First-principles data

MgSbSe2I (C2/m, #12), +0.8% axial strain in the [100] direction by DFT (PBEsol) => average volume per atom 27.0 Å³ per atom
Zr3VC2N2 (P-6m2, #187) by DFT (PBEsol) => E_f -1.22 eV per atom
intermetallic Ru3Ir (Pmm2, #25) by HSE06 hybrid DFT => density of electronic states g(E) within roughly 0.2 eV on either side of the Fermi level 0.688 states/eV per atom, average Fermi velocity 6.643 10⁵ m/s
intermetallic TiAlCu2 (P4/nmm, #129), cell parameters taken from TiNiCu2 by r2SCAN meta-GGA => density of electronic states g(E) within roughly 0.2 eV on either side of the Fermi level 0.479 states/eV per atom
Mo2TiS3Se3 (R3) by r²SCAN+rVV10 => lowest zone-centre optic mode frequency (negative when imaginary) -72.69 cm^-1
BeZnS2 (beryllium zinc sulfide) (R3m, #160), (0001) in-plane biaxial strain of +1.6% by DFT (PBEsol) => average volume per atom 17.0 Å³ per atom
intermetallic Au6Cu (P4/mmm, #123) by r2SCAN meta-GGA => calculated E_gap 0.00 eV
Sc2SeTe2 (R-3m, #166), +0.75% shear, axes [1-100] and [11-20] by r²SCAN+rVV10 => lowest zone-centre optic mode frequency (negative when imaginary) 54.15 cm^-1
intermetallic Pt3AuInSn (P3m1, #156) by DFT (PBEsol) => average volume per atom 17.1 Å³ per atom
magnesium metasilicate (R32, #155) by PET-OMAD-S (machine-learned potential) => B0 209 GPa; vs observed: MgSiO3 (perovskite): bulk modulus 261 GPa (298 K, isothermal, converted from adiabatic, Brillouin spectroscopy)
Co2AlGe2 (cobalt aluminum germanide) (P-3m1, #164), (0001) in-plane biaxial strain of +2% by HSE06 hybrid DFT => calculated E_gap 0.00 eV
Cs2Li2OIBr (I4mm, #107) by HSE06 hybrid DFT => E_f -1.42 eV per atom
Ti2V4CN5 (P3m1) by r2SCAN meta-GGA => E_f -1.21 eV per atom
BaBiAs (P21/m) by r2SCAN meta-GGA => E_f -0.90 eV per atom
intermetallic Zr5Ta (P-62m, #189) by DFT (PBEsol) => D_calc 8.172 g/cc, mean NN distance 3.051 Å, lattice constant a 5.424 Å, unit-cell parameter c 5.081 Å, average Zr-site bond length (12 nearest neighbors) 3.130 Å
ZrTi2RuN4 (zirconium titanium ruthenium nitride) (R3m, #160) by DFT (PBEsol) => E_f -1.30 eV per atom
chalcopyrite CuBSe2, (001) in-plane biaxial strain of +1.5% by HSE06 hybrid DFT => calculated E_gap 2.31 eV
SnGe4Se4Te (R3m), +0.75% biaxial strain in the (0001) plane by DFT (PBEsol) => lowest zone-centre optic mode frequency (negative when imaginary) 33.91 cm^-1
Na3TaS2Se2 (Fmm2, #42) by HSE06 hybrid DFT => calculated E_gap 2.73 eV
InGaPSb (Pmm2, #25) by HSE06 hybrid DFT => lowest zone-centre optic mode frequency (negative when imaginary) 36.08 cm^-1
Pb3ZnSTe2Se (Pm, #6), +1.2% axial strain in the [001] direction by HSE03 => calculated E_gap 1.09 eV
L12 TaRh3, -1.2% axial strain in the [110] direction by DFT-LDA => average volume per atom 13.9 Å³ per atom; vs observed: unstrained TaRh3 (Pm-3m): volume 14.38 Å³/atom (diffraction)
Al3PAsSb (C222), -2% uniaxial strain along [010] by GW (G₀W₀@r²SCAN) => calculated Eg^dir 1.857 eV
NaGeNO (Pmmn, #59) by MACE-MPA-0 (machine-learned potential) => average volume per atom 11.0 Å³ per atom
ScInN2 (scandium indium nitride) (I41/amd, #141) by revTPSS (remark: doubtful: it includes the strain energy of another functional's geometry) => E_f -0.85 eV per atom
ScPdZn (Cmcm) by r2SCAN meta-GGA => density of electronic states g(E) within roughly 0.2 eV on either side of the Fermi level 0.548 states/eV per atom, Drude plasma energy ħω_p averaged over directions 4.830 eV, direction-averaged resistivity scaling figure of merit (ρ0λ) 12.84 10⁻¹⁶ Ω m²
titanium orthosilicate (P63mc, #186) by optPBE-vdW => E_f -3.03 eV per atom
RbTcF6 (Fm-3m) by r²SCAN+rVV10 (remark: doubtful: the average over energy may be far from the value at the Fermi level itself, and can even change the other way) => density of electronic states g(E) within roughly 0.2 eV on either side of the Fermi level 2.073 states/eV per atom
Ca3BN3 (P4/mmm, #123) by HSE06 hybrid DFT => average volume per atom 14.7 Å³ per atom; vs observed: volume 14.78 Å³/atom (diffraction)
CdZrNi2 (P4/mmm) by GAM (remark: without LO-TO splitting) => highest phonon wavenumber at q = 0 (without LO–TO splitting) 219 cm^-1
RuPtGa2 (P4/mmm) by MS1 => E_f -0.57 eV per atom
Ag3TiF7 (silver titanium fluoride) (Cm, #8) by r2SCAN meta-GGA => average volume per atom 13.5 Å³ per atom